First-principles data

- In₄Al₂AsSb₅ (P3m1, trigonal), -2% biaxial strain parallel to (0001): r²SCAN volume 31.2 Å³/atom
- TiV₅Al₂C₄ (P3m1, trigonal): r2SCAN+rVV10 volume 11.1 Å³/atom
- HgTe (mercury(II) telluride) (F4̄3m, cubic), pressurized to 4 GPa: PBEsol volume 31.9 Å³/atom; vs lab value: HgTe (F-43m) at ambient pressure: volume 33.70 Å³/atom (diffraction)
- W₂RuPt₃Ni₂ (Fmmm, orthorhombic): PET-OMat-S (machine-learned potential) volume 14.3 Å³/atom
- Al₅P₂AsBi₂ (I4̄m2, tetragonal): HISS volume 24.8 Å³/atom
- CdInAlSe₄ (I4̄, tetragonal): BLYP volume 30.6 Å³/atom
- ScNiAs (F4̄3m, cubic), -1.5% biaxial strain parallel to (001): r²SCAN volume 15.9 Å³/atom
- ScNi₅ (Cmmm, orthorhombic): PBEsol volume 11.6 Å³/atom; vs lab value: ScNi5 (P6/mmm): volume 12.34 Å³/atom (diffraction)
- ScZnIn (F4̄3m, cubic): HSE06 volume 21.6 Å³/atom
- MgSm2Y (P4mm): SevenNet-l3i5 (machine-learned potential) volume 30.9 Å³/atom
- Ti₂CSi MAX phase, +0.5% biaxial strain parallel to (0001): mBEEF volume 12.8 Å³/atom
- MgLuNO (P4/mmm): TM volume 11.8 Å³/atom
- Hf₄ON (Cmmm, orthorhombic): r²SCAN volume 15.4 Å³/atom
- Ir₄Ru (I4/m, tetragonal): SCAN+rVV10 volume 13.5 Å³/atom
- InPO4 (I41/amd): r²SCAN volume 11.0 Å³/atom; vs lab value: InPO4 (Cmcm): volume 11.75 Å³/atom (diffraction)
- Au₂CdSnTe₄ (I4̄2m, tetragonal): r²SCAN volume 33.3 Å³/atom
- TaNb₄N₅ (Amm2, orthorhombic): r2SCAN+SOC volume 10.8 Å³/atom
- SrCaAsBr (R3m, rhombohedral): PBEsol volume 29.7 Å³/atom
- InGa₄P₂As₃ (R3m, rhombohedral), pressurized to 3 GPa: HSE06 volume 22.1 Å³/atom
- In₂B₃Sb₅ (R3m, rhombohedral): PET-OMAD-S (machine-learned potential) volume 23.0 Å³/atom
- cubic perovskite rubidium calcium tribromide: LDA volume 33.5 Å³/atom
- SrCaGe₂Se₄ (P2/m, monoclinic), -2.4% biaxial strain parallel to (001): r2SCAN+rVV10 volume 24.6 Å³/atom
- Nb4W (I4/m), -0.75% biaxial strain in the (001) plane: MACE-MPA-0 (machine-learned potential) volume 17.7 Å³/atom
- CdI2-type SiS2 (P-3m1), +0.75% uniaxial strain along [11-20]: HSE06+D3(BJ) volume 17.2 Å³/atom; vs lab value: unstrained SiS2 (I-42d): volume 21.34 Å³/atom (diffraction)
- Ca3S2Se (P-3m1), -1.2% biaxial strain in the (10-10) plane: r²SCAN volume 23.8 Å³/atom
- SiSn (P6̄m2, hexagonal), pressurized to 0.5 GPa: LDA volume 26.3 Å³/atom
- TaRu2Cu (Fm-3m): PBEsol volume 14.0 Å³/atom
- Ta₂NbSi (Ama2, orthorhombic), +1% biaxial strain parallel to (010): HSE03+SOC volume 16.7 Å³/atom
- MgSc₂Pd₃ (P4/mmm, tetragonal), +3.6% uniaxial strain parallel to [110]: HSE06 volume 17.6 Å³/atom
- InGaAl₂Sb₄ (P4̄m2, tetragonal): SCAN volume 30.4 Å³/atom
- RhNi₂Ag₃ (P4/mmm, tetragonal): MACE-MPA-0 (machine-learned potential) volume 14.9 Å³/atom
- Zr4NiCu (I422): r2SCAN+rVV10 volume 18.4 Å³/atom